First-principles data

At the GFN1-xTB (tight binding) level, In4Ga2P5As (P3m1) shows a mean atomic volume of 25 Å³ per atom.

At the DFT-r2SCAN level, FeAl2V (I4/mmm) shows a density of states within about 0.4 eV of the Fermi energy of 0.522 states/eV per atom, a spin polarization near the Fermi level of 12.70 % and a largest atomic spin magnetic moment of 2.260 Bohr magnetons.

At the GW (G0W0@r2SCAN) level, CuSr2O2I (R-3m) (biaxially strained by -2.4% in the (0001) plane) shows a theoretical lowest direct bandgap of 3.847 eV.

According to rVV10, IrBa2O4 (I4/mmm) has a theoretical band gap of 0.0 eV. Experimentally, IrBa2O4 (I4/mmm) has a band gap of 0.11 eV (film, 295 K, optical absorption edge).

At the AM05 level, In3Ni4Ti (I4/mmm) shows a density of states within about 0.2 eV of the Fermi energy of 0.448 states/eV per atom.

According to SevenNet-0 (machine-learned potential), PtCrF6 (P-1) (remark: doubtful) has a mean atomic volume of 13 Å³ per atom.

According to DFT (LDA), Ga2NiMgCa (P4/mmm) (3 GPa) has a mean atomic volume of 18 Å³ per atom.

According to rev-vdW-DF2, C2HgN2Te2 (C2/m) has a formation energy of 0.5 eV/atom.

At the DFT-r2SCAN level, MnPd5 (Amm2) (+1.5% uniaxial strain along [100]) shows a density of states within about 0.4 eV of the Fermi energy of 1.191 states/eV per atom, a strain-induced change in total energy of 1.802 meV per atom and a uniaxial tensile stress (negative in compression) of 2.427 GPa.

At the EAM (force field) level, NiPt3Co4 (Immm) shows a minimum optical phonon frequency ω_min at the Γ point (imaginary modes negative) of 89.37 1/cm.

At the revPBE0 level, ScSb3Se4Te2 (Cm) (-1% uniaxial strain along [010]) shows a theoretical lowest direct bandgap of 1.815 eV.

According to SCAN, HfMoSi (Pnma) has a density of states within about 0.4 eV of the Fermi energy of 0.405 states/eV per atom.

At the DFT-PBEsol level, Cu2HgSbS4 (I-42m) shows a mean atomic volume of 21 Å³ per atom.

At the DFT-r2SCAN level, InGa2Ni6 (C2/m) shows a ⟨d_NN⟩ (In site, 10-fold coordination) of 2.576 Å.

According to Stillinger-Weber (force field), Cd4Zn2S3Te3 (P3m1) has a bulk modulus B of 57 GPa.

According to DFT-PBEsol, ZnHgMg3S5 (R3m) (biaxially strained by +1.5% in the (11-20) plane) has a strain-induced change in total energy of 2.944 meV per atom and a half-trace of the in-plane stress tensor (compression negative) of 1.461 GPa.